1. Mg2ZnO3 (Immm), at 4 GPa: DFT (PBEsol) (remark: without LO-TO splitting) highest phonon wavenumber at q = 0 (without LO–TO splitting) 504 cm⁻¹
2. tetragonal La<sub>2</sub>Pd<sub>2</sub>PAsO<sub>2</sub> (P4mm): DFT (PBEsol) (remark: without LO-TO splitting) highest phonon wavenumber at q = 0 (without LO–TO splitting) 393 cm⁻¹
3. tetragonal ReNCl<sub>4</sub> (I4), under 2 GPa: DFT-LDA (remark: without LO-TO splitting) highest phonon wavenumber at q = 0 (without LO–TO splitting) 979 cm⁻¹
4. trigonal CdP<sub>2</sub> (P-3m1): r²SCAN+rVV10 (remark: without LO-TO splitting) highest phonon wavenumber at q = 0 (without LO–TO splitting) 543 cm⁻¹; vs experiment: CdP2 (P43212): highest zone-centre phonon 465.7 cm⁻¹ (single crystal, infrared reflectance)
5. orthorhombic Mg<sub>3</sub>Ag<sub>2</sub>Zn (Cmmm): PET-OMat-S (machine-learned potential) (remark: without LO-TO splitting) highest phonon wavenumber at q = 0 (without LO–TO splitting) 234 cm⁻¹
6. orthorhombic Hg<sub>4</sub>SSe<sub>2</sub>Te (Pmm2), at the lattice parameters of Cd<sub>4</sub>SSe<sub>2</sub>Te: DFT (PBEsol) (remark: without LO-TO splitting) highest phonon wavenumber at q = 0 (without LO–TO splitting) 231 cm⁻¹
7. rhombohedral KMg<sub>4</sub>Bi<sub>3</sub> (R-3m): PBEsol+D3 (remark: without LO-TO splitting) highest phonon wavenumber at q = 0 (without LO–TO splitting) 280 cm⁻¹
8. TiTa3Si2 (Fmm2), +1% biaxial strain in the (001) plane: HSE06 hybrid DFT (remark: without LO-TO splitting) highest phonon wavenumber at q = 0 (without LO–TO splitting) 425 cm⁻¹
9. chalcopyrite ZnSnAs<sub>2</sub>, -1.6% uniaxial strain parallel to [001]: PET-OMat-S+D3(BJ) (machine-learned potential) (remark: without LO-TO splitting) highest phonon wavenumber at q = 0 (without LO–TO splitting) 242 cm⁻¹
10. Sc3SbSe2Te4 (R3m): SevenNet-l3i5+D3(BJ) (machine-learned potential) (remark: without LO-TO splitting) highest phonon wavenumber at q = 0 (without LO–TO splitting) 255 cm⁻¹
11. tetragonal Nb<sub>2</sub>RuAg (P4/mmm), at the lattice parameters of Nb<sub>2</sub>RuNi: r2SCAN meta-GGA (remark: without LO-TO splitting) highest phonon wavenumber at q = 0 (without LO–TO splitting) 283 cm⁻¹
12. trigonal SrSc<sub>2</sub>ZrO<sub>6</sub> (P-3m1): DFT-LDA (remark: without LO-TO splitting) highest phonon wavenumber at q = 0 (without LO–TO splitting) 812 cm⁻¹
13. ullmannite-type IrBiS: DFT (PBEsol) (remark: without LO-TO splitting) highest phonon wavenumber at q = 0 (without LO–TO splitting) 330 cm⁻¹; vs experiment: highest zone-centre phonon 328.8 cm⁻¹ (single crystal, 295 K, Raman)
14. rhombohedral NaAsTe<sub>2</sub> (R-3m): vdW-DF-cx (remark: without LO-TO splitting) highest phonon wavenumber at q = 0 (without LO–TO splitting) 197 cm⁻¹
15. La2AgAuIn2Ga4 (C2), -1.6% biaxial strain in the (001) plane: PET-OMat-S (machine-learned potential) (remark: without LO-TO splitting) highest phonon wavenumber at q = 0 (without LO–TO splitting) 226 cm⁻¹
16. tetragonal Cd<sub>2</sub>Zn<sub>3</sub>Te<sub>5</sub> (I-4m2): DFT (PBEsol) (remark: without LO-TO splitting) highest phonon wavenumber at q = 0 (without LO–TO splitting) 190 cm⁻¹